Calculated properties

DFT-r2SCAN gives TbReCo(112) (space group Cmcm, orthorhombic) an electron work function of 3.19 eV.
DFT-r2SCAN predicts that Pd5CdS (space group P4/mmm) has a density ρ of 10.25 g/cm^3, an energy relative to competing phases of -15 meV atom⁻¹, an atomization energy per atom of 3.84 eV atom⁻¹ and an electronic density of states at the Fermi level N(EF) of 0.34 per eV per atom.
r2SCAN+rVV10 gives Pb4HfS6 (space group R-3c, rhombohedral) a B0 of 53 GPa.
r2SCAN+rVV10 gives PbHgS (space group P21/m) an average volume per atom of 28.8 Å^3/atom.
HSE06+D3 predicts that InSCl (space group Pbca, orthorhombic) (remark: relaxed again to a c axis 23% shorter than its try's, with a line 91% as strong at 313 cm⁻¹) has a frequency ω of the mode with the highest IR intensity at the HSE06 level of 295 1/cm.
DFT-r2SCAN gives Li5Cu2Si2 (space group P-3m1, trigonal) a B0 of 55 GPa.
DFT-r2SCAN predicts that Li3Pd (space group Fm-3m, cubic) has a hyperbolic window width ΔE of 0.00 eV, a metric chroma (C*) of 8, a lightness L* of 85, a CIELAB red–green component of 1, a CIE b* of 8 and a minimum ħω_p over polarizations of 5.79 eV.
r2SCAN+rVV10 predicts that K5InSe4(110) (space group Pmn2_1, orthorhombic) has a surface energy per unit area of 0.29 J/m².
When LiGaO2 (Pna21) is measured, the volume is 10.75 Å³/atom (diffraction). DFT-HSE06 predicts that lithium gallate (space group Pna2_1, orthorhombic) has an average volume per atom of 10.8 Å^3/atom.
r2SCAN+rVV10 gives Na2PdP2 (space group Cmcm, orthorhombic) (spin-paired calculation) an average volume per atom of 21.2 Å^3/atom.
DFT-r2SCAN gives YRhTe (space group F-43m, cubic) an E_form of -1.25 eV atom⁻¹.
DFT-HSE06 gives LiGaGeO4 (space group P4_122, tetragonal) a theoretical minimum direct band gap of 4.79 eV and a theoretical Eg (with SOC) of 4.75 eV.
DFT-r2SCAN gives Cr4CN3 (space group P-6m2) (remark: the magnetic order is undecided) a highest magnetic moment on any atom of 1.29 μ_B, a magnetic polarization J of 0.03 T, a magnitude of the spin polarization at the Fermi level of 16 % and an E(lowest non-FM order) − E(FM) of -4 meV per magnetic atom.
DFT-r2SCAN predicts that TiVH3 (space group R3m, rhombohedral) has a shear modulus μ of 55 GPa and a Young's modulus of 145 GPa.
r2SCAN, from the Fermi surface predicts that Pt2Au4Zn (space group I4/mmm, tetragonal) has an average unscreened plasma frequency of 7.62 eV.
r2SCANh predicts that CdGa18P18S (space group P1) has an average volume per atom of 20.4 Å^3/atom.
DFT-HSE06 gives GeSiO4 (space group C2221) a theoretical minimum direct band gap of 6.43 eV.
HSE06, on the structure from r2SCAN+U, of the electrons alone, at long wavelengths predicts that LuVO3 perovskite has a birefringence of 0.055 and a refractive index of 2.169.
a photodiode's simulation (drift-diffusion, with HSE06's gap and AMSET on r2SCAN's bands) gives Y4O5S (space group P-3m1, trigonal) (wavelength: 266, thickness: 1000, diameter: 30, bias: 2, gap: HSE06, bands: semilocal) a photodiode 3 dB bandwidth of 5.87 GHz, a photodiode quantum efficiency (QE) at 266 nm of 46 %, an efficiency-bandwidth product of 2.69 GHz and a saturation photocurrent per unit area of 2513.3 A/cm².
HSEsol gives Re3Si4Te3 (space group Im-3m) an average volume per atom of 17.6 Å^3/atom.
DFT-HSE06 gives TlCuHfSe3 (space group Cmcm, orthorhombic) a theoretical minimum direct band gap of 1.28 eV and a theoretical Eg (with SOC) of 1.19 eV.
r2SCAN+U gives AlCrF6 (space group P312, trigonal) a theoretical minimum direct band gap of 3.83 eV.
DFT-PBEsol gives CuS2 (space group Pa-3) a net magnetic moment μ of 0.00 μB per atom.
r2SCAN+U gives TiV2O7 (space group P-1, triclinic) an average volume per atom of 18.1 Å^3/atom.
r2SCAN+rVV10 predicts that barium polonide (space group P6_3/mmc, hexagonal) has an average volume per atom of 46.0 Å^3/atom.
DFT-r2SCAN gives CaPt3O6 (space group C2/m, monoclinic) a B0 of 96 GPa.
r2SCAN+U gives CaMn2O3 (space group P-3m1, trigonal) a density ρ of 4.63 g/cm^3 and an energy relative to competing phases of 23 meV atom⁻¹.
DFT-r2SCAN predicts that MgZr2B4C (space group R-3m, rhombohedral) has an E_form of -0.64 eV atom⁻¹.
DFT-r2SCAN gives Sc2Mg12N3 (space group P3m1, trigonal) a phonon-limited resistivity along the most conductive direction at 300 K of 15.63 μΩ cm.
Boltzmann equation in the hybrid HSE06 gives MgAl10O16 (space group R3m, rhombohedral) (temperature: 300, grain: 20) a HSE06-BTE ⟨κl⟩ at 300 K of 25.39 W/mK, a smallest principal value of the HSE06 BTE lattice thermal conductivity tensor at 300 K of 24.74 W/mK, a HSE06 Boltzmann-transport lattice thermal conductivity anisotropy (highest/lowest direction) at 300 K of 1.04, an average phonon broadening relative to mode frequency at 300 K from the BTE with the HSE06 hybrid functional of 0.83 %, a proportion of lattice thermal conductivity due to interband phonon tunnelling at 300 K (Boltzmann transport, HSE06) of 6.19 % and a directionally averaged HSE06 κL at 300 K with 20 nm grains of 6.3 W/mK.
r2SCAN with independent particles and HSE06's gap, where absorption reaches 1 per μm predicts that Si3O2F6 (space group C2/c, monoclinic) has a threshold energy hν for an absorption coefficient of 1 per micron of 2.59 eV.
DFT-r2SCAN predicts that BiSc5Se4 (space group Immm, orthorhombic) has an E_form of -1.58 eV atom⁻¹.